DFT results

Formula, Space group, Case, Theory, Remark, Result, experiment
ZrNbF6, Fm-3m, at the lattice parameters of ZrVF6, GGA-PBE, -, DOS near E_F (about ±0.2 eV) 0.972 states/eV per atom, -
Cu2Ge2Se3Te, Pm, -, rev-vdW-DF2, -, ΔH_f -0.1 eV atom⁻¹, -
YLuTa2O8, P2, -, GGA-PBE, -, conduction-band effective mass 1.83 m_e, -
MoSn2Se6, C2/m, -, r²SCAN, not the ground state, DOS near E_F (about ±0.2 eV) 0.352 states/eV per atom; spin polarization ratio near the Fermi energy 40.10 %; maximum spin magnetic moment on a single atom 1.510 μB, -
GeTe (germanium telluride), -, "sheet, isotropic in-plane strain of +1.5%", GGA-PBEsol, -, conduction-band effective mass 0.09 m_e, -
Ba3TaTi2O9, P4/mmm, "+2.25% shear, axes [100] and [001]", SevenNet-l3i5 (machine-learned potential), -, E(ε) − E(0) 1.933 meV per atom; tangential stress 2.033 GPa, -
CdZn9, Amm2, -0.75% biaxial strain in the (001) plane, r²SCAN, -, cell parameter a 4.411 Å; unit-cell edge length b 2.756 Å; c-axis lattice parameter 24.54 Å; ρ_calc 7.801 g cm⁻³; mean nearest-neighbor separation 2.705 Å; shortest center-to-vertex distance in the Zn coordination polyhedron 2.695 Å, -
BaRuBi2, I4/mmm, -, DFT-LDA, doubtful, DOS near E_F (about ±0.2 eV) 0.462 states/eV per atom, -
CsPd2O3, R-3m, -, revTPSS, -, conduction-band effective mass 3.94 m_e, -
scheelite-type silver pertechnetate, I41/a, "ε_[001] = +3%, uniaxial", r2SCAN+SOC, -, conduction-band effective mass 1.33 m_e, -
Zr3Si3N8, P-6, -, r²SCAN, doubtful: it includes the strain energy of another functional's geometry, ΔH_f -1.3 eV atom⁻¹, -
Ce2YScO6, P3m1, +1.5% shear strain between [0001] and [1-100], GGA-PBEsol, -, total magnetic moment per atom 0.2 μB/atom, -
PbSiGe2, R3m, at the lattice parameters of SnSiGe2, GGA-PBEsol, -, DOS near E_F (about ±0.2 eV) 0.127 states/eV per atom, -
VPd3, Pm-3m, -, SevenNet-l3i5 (machine-learned potential), not the ground state, ΔH_f -0.2 eV atom⁻¹, -
In (indium), I4/mmm, -, PET-OMat-S (machine-learned potential), -, average volume per atom 28 Å^3/atom, volume 26.14 Å³/atom (diffraction)
LaGeAlTiO6, F-43m, at the lattice parameters of LaSnAlTiO6, GGA-PBEsol, -, conduction-band effective mass 0.43 m_e, -
MgCuAl4O8, F-43m, -, GGA-PBE, doubtful, DOS near E_F (about ±0.4 eV) 0.236 states/eV per atom; spin polarization ratio near the Fermi energy -80.15 %, -
Tl3AsSe3 (thallium arsenic selenide), R3m, -, PET-OMat-S (machine-learned potential), -, ΔH_f -0.3 eV atom⁻¹, -
arsenopyrite iron arsenic sulfide, -, "(100) biaxial strain, ε_∥ = -4.5%, ε_⊥ = 0", GGA-PBE, doubtful; without LO-TO splitting, maximum zone-center phonon frequency (no LO-TO splitting) 530 cm^-1, -
Tl2Cr4O9, P-3c1, -, PBE+U, -, total magnetic moment per atom 0.8 μB/atom, -
Mg3Zn3S5Se, P3m1, -, PET-OMAD-S (machine-learned potential), -, C44 38.66 GPa, -
Pt2Pd3Ge2Si3, P3m1, -, GGA-PBEsol, -, average volume per atom 17 Å^3/atom, -
zincblende indium nitride, -, -, GGA-PBEsol, -, ΔH_f 0.0 eV atom⁻¹, "InN (P63mc): formation enthalpy -4.8 kcal/mol, or -0.104 eV/atom (298 K)"
B2 MgAg, Pm-3m, -, GGA-PBEsol, without LO-TO splitting, maximum zone-center phonon frequency (no LO-TO splitting) 209 cm^-1, -
C (carbon), Fd-3m, -, r²SCAN, -, "VRH Poisson's ratio 0.068; Vickers hardness (empirical model) 82.52 GPa; speed of sound (longitudinal, polycrystalline) 18.29 km s⁻¹; transverse wave speed c_T in a polycrystalline solid 12.45 km s⁻¹; θ_D from elastic constants 2268 K", "Poisson's ratio 0.0691 (single crystal), Knoop hardness 8820 kgf/mm² (diamond, 110 g load), longitudinal speed of sound 18 km/s (diamond, average value), transverse speed of sound 12.8 km/s (diamond), Debye temperature 1860 K (diamond)"
GaB3N2As2, R3m, -, PET-OMat-S (machine-learned potential), -, C11 109.4 GPa; C12 285.4 GPa; C13 54.62 GPa; C33 399.9 GPa; C44 95.49 GPa, -
Ba2HgGeO5, Pmm2, -, WC, -, DOS near E_F (about ±0.2 eV) 0.142 states/eV per atom, -
chalcopyrite zinc silicon arsenide, -, "(001) biaxial strain, ε_∥ = -3%, ε_⊥ = 0", GGA-PBEsol, -, E(ε) − E(0) 22.44 meV per atom; ⟨σ_∥⟩ (tension positive) -5.893 GPa, -
4H-Ge, P63/mmc, -, DFT-LDA, -, average volume per atom 22 Å^3/atom, Ge (Fd-3m): volume 22.63 Å³/atom (diffraction)
LaYGa2O6, P4/mmm, -, GGA-PBE, -, ρ_calc 6.603 g cm⁻³; mean nearest-neighbor separation 2.096 Å; cell parameter a 5.486 Å; c-axis lattice parameter 3.871 Å; mean bond length between the Ga site and its 6 nearest neighbours 1.938 Å, -
MgZn2S2Se, P3m1, -, GW (G₀W₀@PBEsol), -, calculated direct band gap 2.562 eV, -
Hg2SSe, R-3m, -, PET-OMAD-S (machine-learned potential), without LO-TO splitting, maximum zone-center phonon frequency (no LO-TO splitting) 201 cm^-1, -